First-principles data

Q: What does DFT (r2SCAN) give for TaNbW2C2N2 (Pm) (2 + 2 superlattice)?
A: The density of states within about 0.4 eV of the Fermi level is 0.114 states/eV per atom.

Task: estimate the DFT (PBEsol) result for Ti2NiCu (P4/nmm).
Answer: density of states within about 0.4 eV of the Fermi level 0.858 states/eV per atom

Q: What does DFT (PBE) give for TaTiRu2Rh2Co2 (Pmmm) (1 + 1 superlattice)?
A: The density of states within about 0.4 eV of the Fermi level is 1.034 states/eV per atom.

Q: What does r2SCAN+D3(BJ) give for 1T-TiSeS (1 + 1 superlattice) (remark: doubtful)?
A: The density of states within about 0.4 eV of the Fermi level is 0.181 states/eV per atom.

Task: estimate the DFT (PBEsol) result for NiPt2 (Fm-3m).
Answer: density of states within about 0.4 eV of the Fermi level 1.399 states/eV per atom, spin polarisation near the Fermi level -32.09 % and largest spin moment on one atom 0.884 μB

Q: What does DFT (PBE) give for MgSeO (R3m)?
A: The density of states within about 0.4 eV of the Fermi level is 0.721 states/eV per atom.

Q: What does DFT (LDA) give for PdCl2 (R-3m) (remark: doubtful)?
A: The density of states within about 0.4 eV of the Fermi level is 1.395 states/eV per atom.

Q: What does DFT (LDA) give for TiTaSiGe (Pmm2)?
A: The density of states within about 0.4 eV of the Fermi level is 0.527 states/eV per atom.

Task: estimate the MS2 result for bcc iron.
Answer: density of states within about 0.4 eV of the Fermi level 0.817 states/eV per atom, spin polarisation near the Fermi level 38.53 % and largest spin moment on one atom 2.143 μB
Measurements on Fe (Im-3m) find an ordered moment of 2.2 μB (for Fe, by neutron scattering).

Q: What does DFT (LDA) give for TiReS2Te2 (P3m1)?
A: The density of states within about 0.4 eV of the Fermi level is 0.839 states/eV per atom.

Task: estimate the DFT (PBEsol) result for hcp Pd (P63/mmc) (remark: doubtful).
Answer: density of states within about 0.4 eV of the Fermi level 1.737 states/eV per atom

Q: What does DFT (r2SCAN) give for In3NPSb (P3m1)?
A: The density of states within about 0.4 eV of the Fermi level is 0.189 states/eV per atom.

Task: estimate the DFT (PBEsol) result for NbCr2RuC2 (P4mm).
Answer: density of states within about 0.4 eV of the Fermi level 0.729 states/eV per atom, spin polarisation near the Fermi level -11.55 % and largest spin moment on one atom 0.490 μB

Q: What does DFT (r2SCAN) give for ZrWN2 (P-3m1)?
A: The density of states within about 0.4 eV of the Fermi level is 0.317 states/eV per atom.

Q: What does DFT (PBE) give for FeCo3 (Pmm2)?
A: The density of states within about 0.4 eV of the Fermi level is 1.212 states/eV per atom, the spin polarisation near the Fermi level is -51.33 % and the largest spin moment on one atom is 2.488 μB.

Q: What does DFT (LDA) give for Ta2MoCo (Fm-3m)?
A: The density of states within about 0.4 eV of the Fermi level is 0.836 states/eV per atom, the spin polarisation near the Fermi level is 14.16 % and the largest spin moment on one atom is 0.673 μB.

Q: What does DFT (LDA) give for ZrTi2PdSi4 (Pm)?
A: The density of states within about 0.4 eV of the Fermi level is 0.615 states/eV per atom.

Task: estimate the DFT (r2SCAN) result for hcp cobalt.
Answer: density of states within about 0.4 eV of the Fermi level 0.797 states/eV per atom, spin polarisation near the Fermi level -69.73 % and largest spin moment on one atom 1.791 μB
In the lab, it shows an ordered moment of 1.71 μB (powder, for Co).

Q: What does optB88-vdW give for MnP-type palladium monogermanide?
A: The density of states within about 0.4 eV of the Fermi level is 0.310 states/eV per atom.

Q: What does PBE+D3(BJ) give for ZrTiSe2S2 (P-3m1) (2 + 2 superlattice)?
A: The density of states within about 0.4 eV of the Fermi level is 0.204 states/eV per atom, the shear modulus (Hill average) is 28.65 GPa, the Young's modulus (Hill average) is 68.88 GPa, the elastic constant C11 is 122.2 GPa, the elastic constant C12 is 24.15 GPa and the elastic constant C13 is 10.15 GPa.

Task: estimate the DFT (LDA) result for CoNiSi4 (P4/mmm) (1 + 1 superlattice).
Answer: density of states within about 0.4 eV of the Fermi level 0.181 states/eV per atom

Q: What does DFT (PBE) give for Ir4Pd3Au3 (Pmmm) (1 + 1 superlattice)?
A: The density of states within about 0.4 eV of the Fermi level is 1.281 states/eV per atom.

Q: What does rev-vdW-DF2 give for Ti2SSe2Te (Pm)?
A: The density of states within about 0.4 eV of the Fermi level is 0.634 states/eV per atom.

Task: estimate the WC result for Ta6SnSb (Pm-3) (1 + 1 superlattice) (remark: doubtful).
Answer: density of states within about 0.4 eV of the Fermi level 0.666 states/eV per atom

Task: estimate the DFT (PBE) result for HfZrTi2Ge4 (Pmm2) (1 + 1 superlattice).
Answer: density of states within about 0.4 eV of the Fermi level 0.535 states/eV per atom

Task: estimate the DFT (PBEsol) result for InGaPSb (P3m1).
Answer: density of states within about 0.4 eV of the Fermi level 0.187 states/eV per atom

Task: estimate the revPBE result for NiPd (P4/nmm) (2 + 2 superlattice).
Answer: density of states within about 0.4 eV of the Fermi level 1.365 states/eV per atom, spin polarisation near the Fermi level -56.31 % and largest spin moment on one atom 0.768 μB

Task: estimate the DFT (PBEsol) result for TiNbC (P3m1).
Answer: density of states within about 0.4 eV of the Fermi level 0.804 states/eV per atom

Task: estimate the DFT (PBE) result for Mn2CuCoSn2 (P-6m2).
Answer: density of states within about 0.4 eV of the Fermi level 0.720 states/eV per atom, spin polarisation near the Fermi level -38.34 % and largest spin moment on one atom 3.304 μB

Task: estimate the DFT (LDA) result for TaW3 (R-3m).
Answer: density of states within about 0.4 eV of the Fermi level 0.408 states/eV per atom

Task: estimate the rSCAN result for Hf3Ti (P4/mmm).
Answer: density of states within about 0.4 eV of the Fermi level 1.442 states/eV per atom

Q: What does DFT (PBE) give for FeMo (P4/mmm) (3 + 3 superlattice)?
A: The density of states within about 0.4 eV of the Fermi level is 0.818 states/eV per atom, the spin polarisation near the Fermi level is -7.05 %, the largest spin moment on one atom is 2.566 μB, the Drude plasma energy (mean over directions) is 4.999 eV, the Drude plasma energy (in the basal plane) is 5.012 eV and the Drude plasma energy (along c) is 4.974 eV.